WC gives oxygen-site nitrogen (site 1 of 3) in tantala in Cmmm (20% N) a net spin moment of the cell of 1 μB and a largest spin moment on one atom of 0.674 μB.
PBE+D3(BJ) predicts that Al3 Ga2 Sb5 (010) in Cm (4.4 Å film) (remark: doubtful: it includes the strain energy of another functional's geometry) has a surface energy of 0.60 J/m2.
HSE06@PBE predicts that Pb1 Sr1 Te2 (112̄0) in R3̄m (9.4 Å film) has an electron affinity of 2.83 eV.
AM05 gives the (100) surface of FeTa2O6 in P42/mnm (4.8 Å film) a largest spin moment on one atom of 3.529 μB.
revPBE predicts that a neutral nitrogen vacancy (site 2 of 3) in Hf4 N5 Ti1 in R3̄m (30-atom cell) has a density of states within about 0.4 eV of the Fermi level of 0.356 states/eV per atom.
SCAN gives barium tetrafluorostannate in P4/nmm (remark: doubtful) a hole mass (harmonic mean over directions) of 2.128 m_e.
PET-OMAD-S (machine-learned potential) gives hexagonal close-packed lithium metal a volume of 20.3 Å³/atom. Measurements on it find a volume of 21.34 Å³/atom (78 K, diffraction).
SCAN predicts that neutral antisite germanium on the tungsten sublattice in Ge3 W2 in I4/mmm (25-atom cell) has a density of states within about 0.4 eV of the Fermi level of 0.499 states/eV per atom.